Simulation summary

Q: What does hybrid DFT (HSE06) give for a (100)-oriented surface of BaZnAl₃ (I-4m2) (film thickness 6.7 Å) (remark: doubtful: it includes the strain energy of another functional's geometry)?
A: The surface energy is 0.89 J/m2.

Experiment gives Rb2Te (phase not stated) an ionisation energy of 3.7 eV (photoemission threshold).
Q: What does DFT (r2SCAN) give for a (010)-oriented surface of anti-PbCl2-type rubidium telluride (film thickness 11.0 Å)?
A: The ionization energy is 3.32 eV.

Q: What does DFT (PBEsol) give for a (110)-oriented surface of TiMo₂Al (F-43m) (film thickness 6.6 Å)?
A: The surface energy is 2.33 J/m2.

Q: What does DFT (r2SCAN) give for a (0001)-oriented surface of VMo₄ (R-3m) (film thickness 17.9 Å)?
A: The work function is 3.91 eV.

Q: What does HSE06+D3(BJ) give for ZrTi3Te12 (Cm)?
A: The theoretical band gap is 0.00 eV.

Task: estimate the BEEF-vdW result for a (11-20)-oriented surface of BaSbAsO₆ (P312) (film thickness 7.7 Å).
Answer: electron affinity 4.72 eV

When H2P2ZrO6 (P-3m1) is measured, the volume is 12.89 Å³/atom (diffraction).
Q: What does HSE06+D3 give for H₂P₂ZrO₆ (P-3)?
A: The volume is 12.9 Å³/atom.

Task: estimate the hybrid DFT (HSE06) result for the Zr(V) defect (12-fold site) in V₃Mo₃B₄ (C2) (1 out of 9).
Answer: density of states within about 0.4 eV of the Fermi level 0.313 states/eV per atom

Q: What does hybrid DFT (HSE06) give for a (010)-oriented surface of LiMgInO₃ (Imm2) (film thickness 8.6 Å)?
A: The electron affinity is 2.50 eV.

Experimentally, V5Si3 (I4/mcm) has a volume of 13.21 Å³/atom (diffraction).
Q: What does DFT (r2SCAN) give for V5Si3 (I4/mcm)?
A: The volume is 12.8 Å³/atom.

Q: What does LAK give for the Mg(Si)× defect (next to 3 Cu and 6 Mg) in MgCuSi (P31m) (relative to the pure elements, supercell of 27 atoms) (remark: doubtful: it includes the strain energy of another functional's geometry)?
A: The formation energy is 0.79 eV.

Q: What does hybrid DFT (HSE06) give for the Mn(Fe)× defect in Mn₂FeTaO₆ (R3) (relative to the pure elements, supercell of 40 atoms) (remark: doubtful: it includes the strain energy of another functional's geometry)?
A: The formation energy is 0.14 eV.